First-principles data

Formula	Symmetry	Case	Theory	Remark	Result	observed
BaCaPd<sub>2</sub>O<sub>5</sub>	No. 4	-	r²SCAN	-	magnetic moment per atom 0.00 μB/atom	-
K<sub>2</sub>GeH<sub>6</sub>	No. 225	-	r²SCAN	-	mass loss as H<sub>2</sub> in the first decomposition step 1.29 %	-
hafnyl nitrate	No. 4	-	r²SCAN+rVV10	-	calculated direct gap E<sub>g</sub>^dir 3.36 eV	-
ordered Ba<sub>4</sub>Mg<sub>0.5</sub>Cd<sub>0.5</sub>ScRuMoO<sub>12</sub>	No. 25	-	r²SCAN+U+rVV10	-	volume per atom 13.6 Å³ per atom	-
SrSc<sub>12</sub>S<sub>19</sub>(0001) surface	No. 194	-	r²SCAN	may be polar	E<sub>surf</sub> 0.61 J/m²	-
Re<sub>5</sub>Os<sub>4</sub>B	No. 187	no spin	r²SCAN	-	heat of formation -0.09 eV per atom	-
MnF3	Pm-3m	-	r²SCAN	-	volume per atom 14.0 Å³ per atom	MnF3 (C2/c): volume 12.55 Å³/atom (diffraction)
BaGeO<sub>2</sub>	No. 2	-	r²SCAN	-	crystallographic density D<sub>x</sub> 5.42 g/cm³; decomposition energy ΔE<sub>d</sub> (compound minus competing phases) 100 meV/atom; atomisation energy per atom 5.18 eV per atom; electronic density of states at the Fermi level N(E<sub>F</sub>) 0.01 per eV per atom	-
ThZr5Ni2	P21/m	-	r²SCAN	-	crystallographic density D<sub>x</sub> 7.91 g/cm³; decomposition energy ΔE<sub>d</sub> (compound minus competing phases) 49 meV/atom; atomisation energy per atom 5.64 eV per atom; electronic density of states at the Fermi level N(E<sub>F</sub>) 0.98 per eV per atom	-
La4Rh3Se	R-3m	-	r²SCAN	-	heat of formation -1.11 eV per atom	-
BaFeTe3	P1	-	r²SCAN	-	calculated E<sub>g</sub> 0.00 eV	-
Rh2Pd3Bi4	P21/m	-	r²SCAN+rVV10	-	heat of formation -0.23 eV per atom	-
Cu<sub>2</sub>ZnNiO<sub>5</sub>	No. 1	-	r²SCAN+U	-	maximum local moment m<sub>max</sub> 1.62 Bohr magnetons; magnetisation μ<sub>0M</sub> 0.00 T; energetic preference for ferromagnetism over the lowest-lying alternative ordering -9 meV per magnetic atom	-
BaMn2As2	I4/mmm	-	r²SCAN	-	B<sub>0</sub> 50 GPa	-
Re<sub>4</sub>FeAlB<sub>2</sub>	No. 187	-	r²SCAN, by a search for non-collinear orders	-	net magnetic moment (non-collinear calculation) 0.00 μB per formula unit	-
Ca<sub>3</sub>SnO<sub>4</sub>	No. 11	-	r²SCAN	-	volume per atom 15.5 Å³ per atom	-